{"formula": "Bi2Se3O10", "sg": "C2/c, no. 15", "case": "Te_Se defect (4-fold site), 1 out of 6", "xc": "mBEEF", "calculated max. energy gap near E_F [eV]": 3.089, "calculated ε(lowest unoccupied) − ε(highest occupied) [eV]": 3.089}
{"formula": "Ba4As2ClI", "sg": "P2/m, no. 10", "case": "V_Cl (q = 0) defect, 32 atoms per supercell", "xc": "DD-r²SCANH", "remark": "doubtful: a hybrid seldom loses a moment, so this one has probably kept a false state from its start", "calculated max. energy gap near E_F [eV]": 1.519, "calculated ε(lowest unoccupied) − ε(highest occupied) [eV]": 0.000, "M_tot per cell [μB]": 0.000, "highest spin moment of any atom [μB]": 0.000}
{"formula": "Na2BeS2", "sg": "C2/c, no. 15", "case": "O_S defect, 1 out of 12", "xc": "HSE06", "calculated max. energy gap near E_F [eV]": 4.245, "calculated ε(lowest unoccupied) − ε(highest occupied) [eV]": 4.245}
{"formula": "KPO2H2", "sg": "C2/c", "xc": "LDA", "calculated max. energy gap near E_F [eV]": 4.766, "calculated ε(lowest unoccupied) − ε(highest occupied) [eV]": 4.766}
{"formula": "LaScGeO5", "sg": "C2/c, no. 15", "case": "S_O defect (site 1 of 3), S doping level: 10%", "xc": "GW (G0W0 from r²SCAN)", "calculated max. energy gap near E_F [eV]": 4.264, "calculated ε(lowest unoccupied) − ε(highest occupied) [eV]": 4.264}
{"formula": "KCuSe", "sg": "P63/mmc", "case": "As substituting for Se, 1 in 8", "xc": "B3PW91", "remark": "doubtful", "calculated max. energy gap near E_F [eV]": 1.196}
{"formula": "orthorhombic ZnSiN2", "sg": "Pna21", "case": "Mn substituting for Zn, 1 in 8", "xc": "HSE06", "calculated max. energy gap near E_F [eV]": 4.006, "calculated ε(lowest unoccupied) − ε(highest occupied) [eV]": 4.006, "M_tot per cell [μB]": 5, "highest spin moment of any atom [μB]": 4.210}
{"formula": "Ba2ZrPdO6", "sg": "Fm-3m, no. 225", "case": "V_Zr (q = 0) defect, 40 atoms per supercell", "xc": "r2SCAN", "calculated max. energy gap near E_F [eV]": 0.533, "calculated ε(lowest unoccupied) − ε(highest occupied) [eV]": 0.000}
{"formula": "anti-bixbyite Mg3N2", "xc": "RS-DDH", "calculated max. energy gap near E_F [eV]": 3.148, "calculated ε(lowest unoccupied) − ε(highest occupied) [eV]": 3.148, "experiment": "band gap 2.8 eV"}
{"formula": "Mg3Y2Si3N8", "sg": "Pm", "case": "Al substituting for Si (site 2 of 2), 1 in 6", "xc": "HSE06", "calculated max. energy gap near E_F [eV]": 2.258, "calculated ε(lowest unoccupied) − ε(highest occupied) [eV]": 0.000, "M_tot per cell [μB]": 1, "highest spin moment of any atom [μB]": 0.346}
{"formula": "Li4Ca3Si2N6", "sg": "C2/m, no. 12", "xc": "PBEsol", "calculated max. energy gap near E_F [eV]": 2.259, "calculated ε(lowest unoccupied) − ε(highest occupied) [eV]": 2.259}
{"formula": "wurtzite-stannite MgCu2SiSe4", "case": "Co_Cu defect, 1 out of 8", "xc": "r2SCAN", "calculated max. energy gap near E_F [eV]": 0.843, "calculated ε(lowest unoccupied) − ε(highest occupied) [eV]": 0.843}
{"formula": "InNH5OF4", "sg": "P-1", "xc": "LDA", "calculated max. energy gap near E_F [eV]": 4.692, "calculated ε(lowest unoccupied) − ε(highest occupied) [eV]": 4.692}
{"formula": "Y2Sc3In3N8", "sg": "P-4m2, no. 115", "case": "P_N defect (next to 2 In, 2 Sc and 2 Y), 1 out of 16", "xc": "HSE06", "calculated max. energy gap near E_F [eV]": 0.708, "calculated ε(lowest unoccupied) − ε(highest occupied) [eV]": 0.708}
{"formula": "K2CdAsH", "sg": "P21/m", "xc": "PBEsol", "calculated max. energy gap near E_F [eV]": 1.068, "calculated ε(lowest unoccupied) − ε(highest occupied) [eV]": 1.068}
{"formula": "chalcopyrite-type ZnSnP2", "case": "In_Zn defect, In doping level: 10%", "xc": "HSE06", "calculated max. energy gap near E_F [eV]": 1.512, "calculated ε(lowest unoccupied) − ε(highest occupied) [eV]": 0.000, "experiment": "undoped ZnSnP2 (chalcopyrite, I-42d): band gap 1.66 eV (at Γ)"}